Computed values

## Sn2S3Se in P2/m, Cl dopant on a Se site, 1-in-4 replacement
RPBE+D3 results
theoretical widest DOS gap near the Fermi level EF: 1.077 eV
theoretical energy gap between occupied and unoccupied states: 0.000 eV

## W2S3Se in P3m1, neutral vacant S site (site 3 of 3), 24 atoms/cell
HSE06@PBE results
theoretical widest DOS gap near the Fermi level EF: 0.774 eV
theoretical energy gap between occupied and unoccupied states: 0.774 eV

## GaAl2N3 in P3m1
DFT (PBE) results
theoretical widest DOS gap near the Fermi level EF: 3.001 eV
theoretical energy gap between occupied and unoccupied states: 3.001 eV
expt.: GaAl2N3 (alloy, P63mc): band gap 4.87 eV (film, optical transmittance and reflectance)

## MgV2O6 (magnesium metavanadate) in C2/m, neutral vacant vanadium site, 27 atoms/cell
DFT (PBEsol) results
theoretical widest DOS gap near the Fermi level EF: 1.615 eV
theoretical energy gap between occupied and unoccupied states: 0.000 eV

## HfTiO4 (hafnium titanate) in Pmc21
DFT-LDA results
theoretical widest DOS gap near the Fermi level EF: 2.651 eV
theoretical energy gap between occupied and unoccupied states: 2.651 eV
expt.: HfTiO4 (orthorhombic, Pbcn): optical gap 3.42 eV (film, annealed, indirect allowed transition, XPS Hf:Ti 0.38:0.62, optical absorption)

## InGaAl2N4 in P-42m, neutral N on the Al site, 32 atoms/cell
DFT (PBE) results
theoretical widest DOS gap near the Fermi level EF: 0.562 eV

## In3GaTe4 in P3m1, Cd substituting for In (site 2 of 3), 16.7% Cd
r2SCAN meta-GGA results
theoretical widest DOS gap near the Fermi level EF: 0.258 eV
theoretical energy gap between occupied and unoccupied states: 0.000 eV

## Bi2BrI5 in Cm, neutral Br-on-I antisite (site 1 of 3), 24-atom cell
HSE06@PBE results
theoretical widest DOS gap near the Fermi level EF: 3.138 eV
theoretical energy gap between occupied and unoccupied states: 3.138 eV

## ScPb2TaO6 in Amm2
PBE0 results
theoretical widest DOS gap near the Fermi level EF: 4.562 eV
theoretical energy gap between occupied and unoccupied states: 4.562 eV

## H2FeO2, 2D sheet
HSE03 results
remark: doubtful: the result may owe much to the strain of another method's geometry
theoretical widest DOS gap near the Fermi level EF: 1.252 eV
theoretical energy gap between occupied and unoccupied states: 1.252 eV

## ScGaZnO4 in R3m
HSE06 hybrid DFT results
theoretical widest DOS gap near the Fermi level EF: 4.189 eV
theoretical energy gap between occupied and unoccupied states: 4.189 eV

## Ga3Al3P5As in P3m1, neutral vacant Ga site (site 3 of 3), 36 atoms/cell
DFT-LDA results
theoretical widest DOS gap near the Fermi level EF: 0.725 eV
theoretical energy gap between occupied and unoccupied states: 0.000 eV

## GeSi4 in C2/m
DFT (PBEsol) results
theoretical widest DOS gap near the Fermi level EF: 0.469 eV
theoretical energy gap between occupied and unoccupied states: 0.469 eV
expt.: Si0.8Ge0.2 (alloy, amorphous): optical gap 1.62 eV (film, hydrogenated (a-Si1-xGex:H), glow discharge)

## TiZrS4 in P3m1, neutral S vacancy (site 3 of 4), 24-atom cell
HSE03 results
remark: doubtful: the step to a band edge, which was taken from another method's bands, may not hold here
theoretical widest DOS gap near the Fermi level EF: 0.269 eV
theoretical energy gap between occupied and unoccupied states: 0.127 eV

## CdTe (cadmium telluride) in I-4m2, Au dopant on a Cd site, 1-in-16 doping, with +0.75% equibiaxial strain parallel to (001)
DFT-LDA results
theoretical widest DOS gap near the Fermi level EF: 0.282 eV
theoretical energy gap between occupied and unoccupied states: 0.000 eV
expt.: undoped CdTe (F-43m): band gap 1.56 eV (bulk)

## spinel magnesium gallate in Fd-3m, neutral native O interstitial, 28 atoms/cell
revPBE results
theoretical widest DOS gap near the Fermi level EF: 2.579 eV
theoretical energy gap between occupied and unoccupied states: 2.579 eV

## Bi4Se3Te3 in Cm, neutral vacant Te site (site 1 of 3), 30 atoms/cell
r2SCAN+D3(BJ) results
theoretical widest DOS gap near the Fermi level EF: 0.313 eV
theoretical energy gap between occupied and unoccupied states: 0.313 eV

## Pb6SeTe5 in P-1, Sb dopant on a Te site (site 2 of 3), 1-in-10 replacement
SCAN results
theoretical widest DOS gap near the Fermi level EF: 0.686 eV
theoretical energy gap between occupied and unoccupied states: 0.000 eV

## In2AlP3 in P3m1, neutral native In interstitial, 24 atoms/cell
r2SCAN meta-GGA results
theoretical widest DOS gap near the Fermi level EF: 0.208 eV
theoretical energy gap between occupied and unoccupied states: 0.000 eV

## GeSi3O8 in P2/m
revPBE results
theoretical widest DOS gap near the Fermi level EF: 3.929 eV
theoretical energy gap between occupied and unoccupied states: 3.929 eV

## MgZn5O6 in P3m1, neutral native Zn interstitial, 36 atoms/cell
PBE+D3(BJ) results
theoretical widest DOS gap near the Fermi level EF: 0.622 eV
theoretical energy gap between occupied and unoccupied states: 0.000 eV

## WS2 (tungsten disulfide), neutral vacant W site in a sheet, 36 atoms/cell
HSEsol results
theoretical widest DOS gap near the Fermi level EF: 0.969 eV
theoretical energy gap between occupied and unoccupied states: 0.756 eV

## LuScSi2O7 in C2, neutral F at an interstitial site, 33 atoms/cell
DFT-LDA results
theoretical widest DOS gap near the Fermi level EF: 4.519 eV
theoretical energy gap between occupied and unoccupied states: 0.000 eV

## LiNaClBr in R3m, (0001) biaxial strain, ε∥ = -1.5%
DFT (PBE) results
theoretical widest DOS gap near the Fermi level EF: 4.459 eV
theoretical energy gap between occupied and unoccupied states: 4.459 eV